(010) TiTa surface in #65, thickness t = 13.7 Å; GGA-PBEsol; specific surface energy 2.3 J m-2
GaAlO3 in R-3, (11-20) surface, 9.9 Å film; HSE06@PBE; calculated direct band gap 3.878 eV [observed: GaAlO3 (alloy, R-3c): band gap = 6.45 eV (film, XPS energy-loss onset)]
Cd<sub>2</sub>HgSTe<sub>2</sub> in #156, As<sub>Te</sub> (next to 1 Cd and 3 Hg), 1/8 substitution; PET-OMat-S (machine-learned potential); substitution energy 0.8 eV
EuCo<sub>2</sub>Al<sub>9</sub> in #191, N<sub>i</sub><sup>0</sup>, 24-atom supercell, elemental reference states; SevenNet-l3i5 (machine-learned potential); defect formation energy -1.1 eV
ordered In<sub>0.5</sub>Al<sub>0.5</sub>P<sub>0.5</sub>Sb<sub>0.5</sub> in #160, Ge<sub>Sb</sub>, 14.3% Ge-doped; GGA-PBE; near-Fermi-level density of states (DOS, window half-width ≈ 0.4 eV) 0.138 states/eV per atom
Ti2SiGe in Cmmm; GGA-PBEsol; near-Fermi-level density of states (DOS, window half-width ≈ 0.4 eV) 0.627 states/eV per atom
Ti in P6/mmm, (0001) surface, 13.0 Å film; spline MEAM (force field); specific surface energy 2.0 J m-2 [observed: Ti (P63/mmc): mean surface energy = 1.7 J/m²]
(010) ordered Ge<sub>0.5</sub>SiSn<sub>0.5</sub>C surface in #8, thickness t = 5.1 Å; vdW-DF-C09; E<sub>vac</sub> − E<sub>F</sub> 4.9 eV
Cu<sub>2</sub>GaBSe<sub>4</sub> in #82; GGA-PBEsol; calculated band gap E<sub>g</sub> 0.9 eV
ordered Ga<sub>0.8</sub>Al<sub>0.2</sub>Sb in #44; GGA-PBE; Hill-averaged shear modulus G<sub>H</sub> 27.96 GPa; VRH Young's modulus 69.45 GPa
ordered Rb<sub>0.5</sub>K<sub>0.5</sub>AlF<sub>4</sub> in #65, F<sub>i</sub><sup>0</sup>, 24-atom simulation cell; GGA-PBEsol; max. displacement of host atoms 1.307 Å
LiAu<sub>3</sub>, (111)-oriented slab, ~9 Å thick; LDA (remark: doubtful); near-Fermi-level density of states (DOS, window half-width ≈ 0.2 eV) 0.301 states/eV per atom